HSE06@PBE run on AlBNP (P3m1) finished: theoretical band gap = 2.06 eV
PBE+D3 run on cubic boron monoarsenide, P = 5 GPa finished: theoretical band gap = 1.21 eV [experiment: BAs (cubic (zinc blende), F-43m) at ambient pressure: band gap = 1.82 eV (single crystal, 300 K, UV-visible absorption)]
DFT-PBEsol run on CaCSe3 (R-3c) finished: theoretical band gap = 0.99 eV
DFT-PBEsol run on InAl2NAs2 (I-4m2), biaxially strained by +1% in the (001) plane finished: theoretical band gap = 0.00 eV
DFT (LDA) run on AlB2N3 (Cmc2_1) finished: theoretical band gap = 4.76 eV
DFT (r2SCAN) run on minrecordite CaZnC2O6 finished: theoretical band gap = 4.74 eV
GW (G0W0@PBE) run on rock-salt CaO (Fm-3m), at 8 GPa finished: theoretical band gap = 5.90 eV [experiment: CaO (Fm-3m) at ambient pressure: band gap = 7.0 eV]
GW (G0W0@PBE) run on GaAlN2 (R3m), +1.6% biaxial strain in the (0001) plane finished: theoretical band gap = 3.84 eV
DFT (LDA) run on calcite-type scandium orthoborate, P = 3 GPa finished: theoretical band gap = 4.21 eV
PBE+D3(BJ) run on NaInO2 (sodium indate) (R-3m), uniaxial strain ε = -1.5% along [0001] finished: theoretical band gap = 2.14 eV [experiment: unstrained NaInO2 (R-3m): band gap = 3.9 eV (powder)]
optB88-vdW run on AlB2 (aluminium diboride) (P6/mmm) finished: theoretical band gap = 0.00 eV
HSE06@PBE run on rock-salt RbH (Fm-3m) finished: theoretical band gap = 3.82 eV [experiment: band gap = 4.91 eV (powder, optical transmission)]